- orthorhombic AgCd₂GaS₄ (silver cadmium gallium sulfide) (Pmn2₁, No. 31), (001) in-plane biaxial strain of -1.5%: DD-RSH-CAM theoretical smallest direct gap 2.608 eV; vs measured: unstrained AgCd2GaS4 (Pmn21): band gap 2.15 eV (300 K)
- monoclinic Al₄InGaP₄As₂ (Cm, No. 8): r2SCAN CBM effective mass 0.34 mₑ